Computed values

Task: estimate the DFT-PBEsol result for Ce3Pt4Ge2Si2 (Immm).
Answer: calculated band-gap energy 0.0 eV

Task: estimate the DFT-PBEsol result for Ba2YBiO2Te3 (Cm) (with the lattice vectors of Ba2ScBiO2Te3) (remark: doubtful).
Answer: harmonic average of the effective mass of holes over crystal directions 0.590 m_0

Task: estimate the DD-RSH-CAM result for Na2AgTlF6 (R3) (at 2.5 GPa).
Answer: calculated band-gap energy 5.8 eV

Task: estimate the DFT (LDA) result for CdZn2SSe2 (Imm2) (remark: doubtful: it includes the strain energy of another functional's geometry).
Answer: ΔHf -0.7 eV atom⁻¹

Q: What does TM give for Cu3AsS4 (P-43m)?
A: The calculated band-gap energy is 0.0 eV.
As measured, Cu3AsS4 (enargite, Pmn21) has a band gap of 1.28 eV.

Q: What does DFT-PBEsol give for Zr5In (Cmmm)?
A: The DOS near EF (about ±0.2 eV) is 1.139 states/eV per atom.

Task: estimate the DFT-r2SCAN result for ordered Sn2.5Si0.5C2 (Cm) (at 4 GPa).
Answer: lattice parameter a 10.35 Å, b-axis length 3.472 Å, lattice parameter c 9.726 Å, density 6.718 g/cm³, average nearest-neighbor distance ⟨dNN⟩ 2.029 Å and min. Si–1NN distance 2.756 Å

Task: estimate the rev-vdW-DF2 result for Te3As4 (R-3m) (under biaxial strain of -2.4% in the (0001) plane).
Answer: DOS near EF (about ±0.2 eV) 0.148 states/eV per atom, strain-induced change in total energy 8.950 meV/atom and avg. in-plane stress (+ = tension) -2.141 GPa

Q: What does DFT-PBEsol give for Heusler NbCo2Al (Fm-3m) (parallel (FM) spin order)?
A: The lattice parameter a is 5.890 Å, the density is 7.727 g/cm³ and the average nearest-neighbor distance ⟨dNN⟩ is 2.551 Å.
Measurements on NbCo2Al (Fm-3m) find a = 5.94 Å.

Task: estimate the DFT-PBEsol result for CrSn12 (Im-3).
Answer: V/N 25 Å³/atom

Task: estimate the DFT-PBEsol result for CuInGa4Se8 (P-42m) (remark: doubtful).
Answer: harmonic average of the effective mass of holes over crystal directions 0.972 m_0

Task: estimate the PET-MAD-S 1.6+D3(BJ) (machine-learned potential) result for Hg2STe (I-42d).
Answer: elastic stiffness constant C44 20.03 GPa, VRH Poisson's ratio 0.388, vL (polycrystal) 2.891 km/s, polycrystalline shear wave velocity 1.239 km/s and θD from the mean sound velocity 134.2 K

Q: What does revTPSS give for Mo2NbGe2 (P4/mbm) (remark: doubtful: it includes the strain energy of another functional's geometry)?
A: The ΔHf is -0.2 eV atom⁻¹.

Task: estimate the DFT-HSE06 result for Mn3Se4 (Fd-3m) (remark: not the ground state).
Answer: V/N 23 Å³/atom

Q: What does DFT-PBEsol give for LuMoO4 (C2/c)?
A: The ΔHf is -2.7 eV atom⁻¹.

Task: estimate the DFT-r2SCAN result for YAg2Ga2 (I4/mmm) (at 10 GPa).
Answer: relative volume variation -8.443 %

Task: estimate the HSE06+D3 result for HgCl2 (Pnma).
Answer: calculated minimum direct band gap 4.341 eV
Measurements on it find an optical gap of 4.45 eV (300 K, optical absorption edge).

Task: estimate the PBE+U result for Ba2GdMoO6 (P-1).
Answer: lattice parameter a 6.001 Å, b-axis length 6.005 Å and lattice parameter c 6.015 Å
Experimentally, it has a = 5.939, b = 5.94 Å (5 K, synchrotron X-ray powder diffraction, on the paper's own axes).

Q: What does DFT-r2SCAN give for TiCo (Pm-3m) (under biaxial strain of +1% in the (110) plane)?
A: The DOS near EF (about ±0.2 eV) is 0.577 states/eV per atom, the average electron speed at the Fermi level is 4.292 10⁵ m/s, the degree of spin polarisation around EF is 67.91 % and the maximum site-projected spin moment is 1.430 μ_B.

Q: What does r²SCAN+D3(BJ) give for Zr2SnTiTe8 (C2/m) (+3% biaxial strain in the (001) plane)?
A: The DOS near EF (about ±0.4 eV) is 0.398 states/eV per atom and the avg. in-plane stress (+ = tension) is 1.983 GPa.

Q: What does DFT-HSE06 give for MgLu2O4 (Cmce)?
A: The calculated band-gap energy is 5.4 eV.

Task: estimate the DFT-HSE06 result for CaNiF5 (Immm).
Answer: magnetization M 0.0 μ_B/atom

Q: What does DFT-r2SCAN give for MgZnSe2 (P3m1) (+3% uniaxial strain along [0001])?
A: The lattice parameter a is 4.066 Å, the lattice parameter c is 20.77 Å, the density is 4.148 g/cm³, the average nearest-neighbor distance ⟨dNN⟩ is 2.506 Å, the min. Mg–1NN distance is 2.540 Å and the longest Mg–X distance (X = first-shell neighbor) is 2.619 Å.

Task: estimate the DFT-r2SCAN result for Gd4SnPTe2 (Cmmm) (P2/m order with 62% unlike pairs).
Answer: magnetization M 3.6 μ_B/atom

Q: What does DFT-HSE06 give for double perovskite Ca3WO6 (under biaxial strain of +1.5% in the (100) plane)?
A: The V/N is 13 Å³/atom.
Experiment gives unstrained Ca3WO6 (P21/c) a volume of 12.91 Å³/atom (diffraction).

Q: What does DFT-PBEsol give for Fe5Co5PtNi (Imm2) (-0.5% biaxial strain in the (001) plane)?
A: The longest Pt–X distance (X = first-shell neighbor) is 3.042 Å and the εzz (z normal to the (001) plane) is 0.824 %.

Q: What does DFT-r2SCAN give for Co2InAg3Ru4 (Amm2)?
A: The ΔHf is 0.3 eV atom⁻¹.

Task: estimate the PET-OMat-S (machine-learned potential) result for Hf3Ta3Si4 (Amm2).
Answer: compression modulus 176 GPa

Q: What does PBEsol+DMFT give for Hf4FeCu3 (Pmmm)?
A: The largest paramagnetic-state d-shell local moment at long times is 0.276 μ_B, the largest instantaneous d-shell magnetic moment is 1.702 μ_B and the mass enhancement m*/m is 1.081.

Q: What does DFT-HSE06 give for MgIrSn2 (Cmcm)?
A: The DOS near EF (about ±0.2 eV) is 0.222 states/eV per atom.

Task: estimate the DFT (LDA) result for Ti2Rh8Zn3InGa2 (I4/mmm).
Answer: DOS near EF (about ±0.4 eV) 0.266 states/eV per atom

Q: What does DFT-r2SCAN give for Nb2CoCu (I4/mmm) (+3% axial strain along [110] at fixed cross-section)?
A: The average nearest-neighbor distance ⟨dNN⟩ is 2.584 Å, the min. Nb–1NN distance is 2.512 Å and the longest Nb–X distance (X = first-shell neighbor) is 3.047 Å.